DFT results

At the OFR2 level, Na2PdNiH6 [P-3m1] shows an electronic DOS in a window of about ±0.2 eV centered on the Fermi energy of 0.130 states/eV per atom. At the rev-vdW-DF2 level, Y₃NiCd₂ [P3̄m1, No. 164] (on the lattice of Y3PtCd2) shows an electronic DOS in a window of about ±0.2 eV centered on the Fermi energy of 0.686 states/eV per atom. At the r²SCAN level, AcAuTeO₆ [P312, No. 149] (on the lattice of AcCuTeO6) (remark: doubtful: a missing or small moment may come from starting with too little spin, or none) shows an electronic DOS in a window of about ±0.2 eV centered on the Fermi energy of 0.896 states/eV per atom. According to vdW-DF-C09, ScPd₂Ga₄ [R3̄m, No. 166] (-1% uniaxial strain along [11-20]) has an electronic DOS in a window of about ±0.2 eV centered on the Fermi energy of 0.365 states/eV per atom. At the GGA-PBEsol level, Sn₃Ge₂ [Imm2, No. 44] (-1.5% uniaxial strain along [001]) shows an electronic DOS in a window of about ±0.2 eV centered on the Fermi energy of 0.090 states/eV per atom, an energy relative to the unstrained structure of 1.112 meV/atom and an applied uniaxial stress (σ > 0 for tension) of -0.724 GPa. According to r²SCAN, Cu₃AuSn₆ [R3̄m, No. 166] (-3% uniaxial strain along [0001]) has an electronic DOS in a window of about ±0.2 eV centered on the Fermi energy of 0.374 states/eV per atom, an energy relative to the unstrained structure of 5.160 meV/atom and an applied uniaxial stress (σ > 0 for tension) of -2.434 GPa. In experiments on MnSn2 (I4/mcm), the ordered moment is 2.33 μB (for Mn). At the PBEsol+SOC level, manganese distannide [P4/mmm, No. 123] (remark: not the ground state) shows an electronic DOS in a window of about ±0.2 eV centered on the Fermi energy of 0.701 states/eV per atom, a highest spin moment of any atom of 2.919 Bohr magnetons and a maximum on-site orbital magnetic moment (absolute value) of 0.043 Bohr magnetons. At the LDA level, LaO₂ [Fm3̄m, No. 225] shows an electronic DOS in a window of about ±0.2 eV centered on the Fermi energy of 1.884 states/eV per atom and a Fermi velocity averaged over the Fermi surface of 1.643 10⁵ m/s.